DFT results

HSE06 run on CsSrBiBr6 (space group No. 163), on the lattice of CsCaBiBr6 finished: calculated smallest direct gap = 4.673 eV, hole mass (harmonic mean over directions) = 5.068 m_e
SCAN+rVV10 run on Hf2Sn3S6Se4 (space group No. 156), at 3 GPa finished: calculated smallest direct gap = 1.416 eV
DD-RSH-CAM run on AsOF (space group No. 9), at 8 GPa finished: calculated smallest direct gap = 6.861 eV
evGW0@PBEsol run on Al3B3N3SbP2 (space group No. 157), -0.75% biaxial strain in the (0001) plane finished: calculated smallest direct gap = 1.426 eV, median energy of the optical transitions = 6.501 eV
HSE12s run on TiSnPtSe6 (space group P3m1), +2% uniaxial strain along [1-100] (remark: doubtful) finished: calculated smallest direct gap = 0.577 eV
r2SCANh run on Cd6S5Te (space group No. 146), +1% uniaxial strain along [1-100], other dimensions held finished: calculated smallest direct gap = 1.901 eV
r2SCAN run on InGa2Al3As6 (space group No. 156) finished: calculated smallest direct gap = 0.989 eV
HSE06+D3(BJ) run on C4H6AuF6N2P (space group No. 205), -2% uniaxial strain along [110] (remark: doubtful: the cells may differ in a second way, such as a distortion that only some of them made, so their differences needn't come from the stated change) finished: calculated smallest direct gap = 5.888 eV
HSE06 run on Ba2BiNbO6 (space group No. 12) finished: calculated smallest direct gap = 3.172 eV; vs measured: Ba2BiNbO6 (double perovskite, R-3): smallest direct gap 3.24 eV (film, UV-vis transmission and reflection)
PBEsol0 run on InGa4P3Sb2 (space group No. 44), +0.8% uniaxial strain along [001] finished: calculated smallest direct gap = 1.300 eV
HISS+SOC run on PbHg4SeTe4 (space group No. 44), on the lattice of CdHg4SeTe4 finished: calculated smallest direct gap = 1.290 eV
r2SCAN+D3(BJ) run on MoCl6 (space group No. 162) finished: calculated smallest direct gap = 1.196 eV